Computed values

| compound | symmetry | system | functional | remark | result | experimental value |
|---|---|---|---|---|---|---|
| CdMg6S7 | R3m | - | r²SCAN | - | formation enthalpy -1.5 eV/atom | - |
| SnCdTe2 | P3m1 | -1.5% biaxial strain in the (0001) plane | r2SCAN+rVV10 | - | lowest optical phonon frequency at Γ (imaginary shown as negative) 16.54 cm^-1 | - |
| Nb2O2IBr3 | P1 | under uniaxial strain of +3% in the [010] direction | HSE06+D3(BJ) | without LO-TO splitting | highest optical phonon frequency at Γ 521 cm^-1 | - |
| Ba2Ag3Ga | Pmm2 | - | GGA-PBEsol | - | average DOS within approximately ±0.2 eV of the Fermi level 0.602 states/eV per atom | - |
| BeCu2GeSe2S2 | C2 | - | r²SCAN | - | highest Gamma-point phonon wavenumber of the calculated cell 531.0 cm^-1; ΔH_mix relative to BeCu2GeS4 (I-42m) and BeCu2GeSe4 (I-42m) 4.170 meV per atom | - |
| MoPt3Cu2 | P4/mmm | - | GGA-PBEsol | - | volume per atom 14 Å³ per atom | - |
| HfZrSn2S8 | I-4m2 | - | HSE | - | formation enthalpy -0.9 eV/atom | - |
| CsBaSb | P4/nmm | - | r²SCAN | - | me* 0.28 mₑ | - |
| VWCN | R-3m | - | HSE | - | average DOS within approximately ±0.2 eV of the Fermi level 0.376 states/eV per atom | - |
| MnF2Cl2 | P2/c | at a pressure of 4.5 GPa | PBEsol+DMFT | - | largest lasting magnetic moment of any d shell in the paramagnetic regime 3.014 μB; largest instantaneous d-shell moment m_inst 3.195 μB | - |
| Ti2PdZn | I4/mmm | - | PBEsol+DMFT | - | largest lasting magnetic moment of any d shell in the paramagnetic regime 0.325 μB; largest instantaneous d-shell moment m_inst 1.709 μB; quasiparticle mass enhancement factor m*/mb 1.303 | - |
| Ti2MoAl3 | Cmmm | - | r²SCAN | - | formation enthalpy -0.4 eV/atom | - |
| LaPt2In2B | P4/mmm | - | GGA-PBEsol | - | c33 182.8 GPa; c44 52.07 GPa; Poisson's ratio (Voigt–Reuss–Hill average) 0.325; longitudinal sound velocity vl (polycrystalline) 4.181 km s⁻¹; polycrystalline transverse sound velocity 2.127 km s⁻¹; θD from the mean sound velocity 264.9 K | - |
| Zr3PtCu2Al3 | P-62m | - | LDA | - | average DOS within approximately ±0.2 eV of the Fermi level 0.492 states/eV per atom | - |
| AgZnSH | R-3m | - | LDA | - | directional harmonic mean hole mass ⟨1/mh*⟩⁻¹ 0.507 mₑ | - |
| ReO3-type WO3 | - | - | HSE | - | volume per atom 14 Å³ per atom | WO3 (P21/c): volume = 13.22 Å³/atom (diffraction) |
| NaTlS | P4/nmm | - | r²SCAN | - | computed smallest valence-to-conduction band gap at the same k-point 1.599 eV | - |
| ZrVAl2 | I4/mmm | fixed TiVAl2 cell | GGA-PBEsol | without LO-TO splitting | highest optical phonon frequency at Γ 371 cm^-1 | - |
| RaIn2Br6 | R3 | - | LAK | - | computed smallest valence-to-conduction band gap at the same k-point 3.124 eV | - |
| Mg2SiO4 | I-42d | at 3 GPa | r²SCAN | - | lattice parameter along the a axis 6.882 Å; lattice constant c 6.279 Å; volumetric mass density 3.142 g/cm3; avg. NN distance rNN 1.727 Å; min. O–1NN distance 1.631 Å; longest O bond length in the first coordination shell 1.631 Å | Mg2SiO4 (phase not stated) at ambient pressure: density = 3.21 g/cm³ (orthorhombic) |
| HfTi2ZrN4 | P3m1 | fixed HfTi2MoN4 cell | GGA-PBEsol | - | bulk resistivity at room temperature 18 μΩ cm | - |
| CsKPbF6 | P3m1 | -3% (0001) biaxial strain, out-of-plane dimension fixed | SevenNet-0 (machine-learned potential) | - | total energy per atom referenced to zero strain 4.593 meV per atom; average in-plane normal stress (+ tensile, − compressive) -1.221 GPa | - |
| Ca2Ga2Al2Se7S | Pm | - | r²SCAN | - | volumetric mass density 3.937 g/cm3; avg. NN distance rNN 2.442 Å; lattice parameter along the a axis 7.099 Å; cell length b 7.814 Å; lattice constant c 7.100 Å; cell angle beta (conventional cell) 113.2 degrees | - |
| TiRu5Si4 | P4/mmm | - | GGA-PBEsol | - | lowest optical phonon frequency at Γ (imaginary shown as negative) 64.06 cm^-1 | - |